At the PET-OMAD-S (machine-learned potential) level, Be2NiZnAl2 (No. 6) (under an applied pressure of 12 GPa) shows a volume of 11.7 Å^3/atom.
At the PET-OMAD-S (machine-learned potential) level, Au4InSb (No. 146) (remark: without LO-TO splitting) shows a maximum zone-center phonon frequency (no LO-TO splitting) of 176 cm^-1.
At the PBEsol level, Rb2Te (No. 194) shows a calculated E_g of 1.44 eV. Measurements on Rb2Te (phase not stated) find a band gap of 3.3 eV.
According to r2SCAN+D3(BJ), NbMo2S3Se3 (No. 156) has an E_f of -0.96 eV per atom.
According to PBE, Ag4AlGa3O8 (No. 164) has a crystal density of 6.756 g/cm3, an average nearest-neighbor distance of 2.033 Å, a lattice constant a of 3.007 Å, a cell parameter along the c axis of 24.97 Å and a mean Ag-site bond distance (CN = 2) of 2.119 Å.
At the SevenNet-0 (machine-learned potential) level, Ba2LaVO6 (No. 12) (remark: without LO-TO splitting) shows a maximum zone-center phonon frequency (no LO-TO splitting) of 710 cm^-1.
At the PET-MAD-S 1.6+D3(BJ) (machine-learned potential) level, HfZr3O8 (No. 38) (biaxially strained by -3% in the (001) plane) shows a total energy per atom referenced to zero strain of 38.33 meV atom⁻¹ and an avg. in-plane stress (+ = tension) of -19.18 GPa.
According to LDA, Ga2TaNbN4 (No. 156) (10% unlike-species pairs, P3m1 ordering) (remark: doubtful: it includes the strain energy of another functional's geometry) has a relative energy taking the P-6m2 atomic ordering with 40% unlike-species pairs as zero of 72.57 meV atom⁻¹.
At the r2SCAN level, W2Mo (No. 139) shows an electronic DOS in a window of about ±0.2 eV centered on the Fermi energy of 0.459 states/eV per atom and a ⟨v_F⟩ of 7.856 10⁵ m/s.
At the r2SCAN level, EuAl2Si2 (No. 164) (uniaxially strained by +0.5% along [0001]) (remark: doubtful) shows an electronic DOS in a window of about ±0.2 eV centered on the Fermi energy of 0.522 states/eV per atom and a spin polarization near the Fermi level of 78.01 %.
At the PBE level, LaCrGe3 (No. 194) (uniaxially strained by +3% along [11-20]) shows an electronic DOS in a window of about ±0.2 eV centered on the Fermi energy of 0.392 states/eV per atom, a spin polarization near the Fermi level of -36.16 %, a maximum atom-resolved spin moment of 1.585 μ_B, a total energy per atom referenced to zero strain of 8.534 meV atom⁻¹ and a uniaxial stress (tension positive) of 4.775 GPa. Measurements on unstrained LaCrGe3 (hexagonal BaNiO3-type, P63/mmc) find an ordered moment of 1.25 μB (for Cr).
At the PET-OMAD-S (machine-learned potential) level, GaSc3N4 (No. 12) shows an E_f of -1.58 eV per atom.